Formula & Space group & Case & Functional & Remark & Highest Γ-point phonon frequency [cm⁻¹] & experiment \\
\hline
wurtzite indium arsenide & No. 186 & - & revPBE & without LO-TO splitting & 206 & InAs (P63mc): highest zone-centre phonon 217.2 cm⁻¹ (nanostructure, 78 K, Raman scattering) \\
Ag$_{2}$GaAlO$_{4}$ & No. 12 & - & PBEsol & without LO-TO splitting & 581 & - \\
TiW & Cmmm & -1% biaxial strain in the (001) plane & MACE-MPA-0 (machine-learned potential) & without LO-TO splitting & 229 & - \\
Ag$_{2}$Mg$_{2}$CO & No. 160 & - & MACE-MPA-0 (machine-learned potential) & without LO-TO splitting & 440 & - \\
Na$_{4}$LiF$_{5}$ & No. 166 & - & SevenNet-l3i5 (machine-learned potential) & without LO-TO splitting & 481 & - \\
Si (silicon) & - & freestanding sheet & r2SCAN & without LO-TO splitting & 601 & - \\
In$_{3}$GaSe$_{4}$ & No. 156 & +0.5% strain applied along the [0001] axis & PBE+D3(BJ) & without LO-TO splitting & 257 & - \\
RuCo$_{2}$Si$_{6}$ & No. 164 & - & r2SCAN & without LO-TO splitting & 395 & - \\